Computed values

compound & space group & system & experiment & theory & remark & result \\
\hline
MgTl$_{2}$Se$_{4}$ & P-42m, #111 & - & - & LDA & doubtful: the gap is so narrow that the bands may be inverted & hole mass (harmonic mean over directions) 0.114 m_e \\
Hf$_{2}$N$_{2}$Se & P-3m1, #164 & - & - & HSE & - & volume 14.7 Å³/atom \\
Ni7Pb & P-6m2 & - & - & GAM & doubtful & formation energy 0.13 eV/atom \\
NbWCo$_{3}$ & Cc, #9 & - & - & GGA-PBEsol & - & volume 12.6 Å³/atom \\
COS & R3m & - & - & HSE06+D3(BJ) & - & formation energy -0.54 eV/atom \\
CH$_{3}$N$_{3}$O$_{2}$Se & P-1, #2 & - & - & HISS & - & calculated smallest direct gap 5.892 eV \\
Bi-IV & - & -3% uniaxial strain along [010], other dimensions held & - & HSE & - & density of states within about 0.2 eV of the Fermi level 0.478 states/eV per atom; uniaxial stress, positive in tension -2.188 GPa \\
Zn4P6N12S & I-43m & -3% uniaxial strain along [111] & - & PET-OMAD-S+D3(BJ) (machine-learned potential) & - & volume 11.5 Å³/atom \\
RbMg$_{4}$PAs$_{2}$ & P4/mmm, #123 & - & - & r²SCAN & - & formation energy -0.81 eV/atom \\
SiGe & Pnnm, #58 & - & - & SevenNet-0 (machine-learned potential) & - & shear modulus (Hill average) 33.91 GPa; Young's modulus (Hill average) 87.65 GPa; Poisson's ratio (Hill average) 0.292; Vickers hardness (empirical estimate) 5.120 GPa; longitudinal speed of sound in a polycrystal 5.488 km/s; transverse speed of sound in a polycrystal 2.972 km/s \\
HfZr$_{4}$Zn & P4/mmm, #123 & +1.5% biaxial strain in the (100) plane & - & LDA (VWN) & - & calculated band gap 0.00 eV \\
bilayer nickelate La$_{3}$Ni$_{2}$O$_{6}$ & - & at 8 GPa & La3Ni2O6 (I4/mmm) at ambient pressure: volume = 13.83 Å³/atom (298 K, diffraction) & BEEF-vdW & - & volume 13.4 Å³/atom \\
Ba$_{3}$Mg$_{3}$In$_{2}$Ga & P-62m, #189 & +2% biaxial strain in the (11-20) plane & - & HSE & - & calculated band gap 0.00 eV \\
MgAlNO & Pmc2$_{1}$, #26 & - & - & TASK & - & hole mass (harmonic mean over directions) 1.513 m_e \\
Ba2SrCu3As3 & R32 & R32 order with 42% unlike pairs & - & TM & doubtful: it includes the strain energy of another functional's geometry & energy relative to the R32 order with 67% unlike pairs -4.583 meV/atom \\
TiW$_{3}$C$_{2}$N$_{2}$ & P3m1, #156 & - & - & HSE & - & magnetic moment 0.10 μB/atom \\
MgZnSc4Se8 & F-43m & +1% biaxial strain in the (001) plane & - & r²SCAN & - & density 4.351 g/cm³; mean distance to the nearest neighbour 2.572 Å; shortest distance from Se to its first shell of neighbours 2.498 Å; longest distance from Se to its first shell of neighbours 2.737 Å; strain normal to the (001) plane -1.223 % \\
Y$_{2}$Al$_{3}$GaN$_{6}$ & P4mm, #99 & at 5 GPa & - & PET-OMat-S (machine-learned potential) & - & volume 11.0 Å³/atom \\
GaScIn$_{2}$N$_{4}$ & I-4m2, #119 & - & - & vdW-DF3-opt1 & - & volume 11.6 Å³/atom \\
BaAgBiTe3 & P21/m & - & - & PET-MAD-S 1.6 (machine-learned potential) & - & shear modulus (Hill average) 16.55 GPa; Young's modulus (Hill average) 42.24 GPa; Poisson's ratio (Hill average) 0.276; longitudinal speed of sound in a polycrystal 2.839 km/s; transverse speed of sound in a polycrystal 1.580 km/s; elastic Debye temperature 160.2 K \\
LiRa2ReO6 & Fm-3m & - & - & r²SCAN & - & electron effective mass 1.01 m_e \\
AlCo$_{3}$Ag & R3m, #160 & - & - & MACE-MPA-0 (machine-learned potential) & - & bulk modulus 143 GPa \\
ScZrN & P-6m2 & - & - & PET-MAD-S 1.6 (machine-learned potential) & - & lowest optical phonon at the zone centre (negative if imaginary) 67.88 cm⁻¹ \\
Hg$_{2}$Sn$_{2}$S$_{3}$Te & Cm, #8 & - & - & GGA-PBEsol & - & density 7.363 g/cm³; mean distance to the nearest neighbour 2.643 Å; lattice constant a 13.68 Å; lattice constant b 4.103 Å; lattice constant c 7.084 Å; β of the conventional cell 102.0 ° \\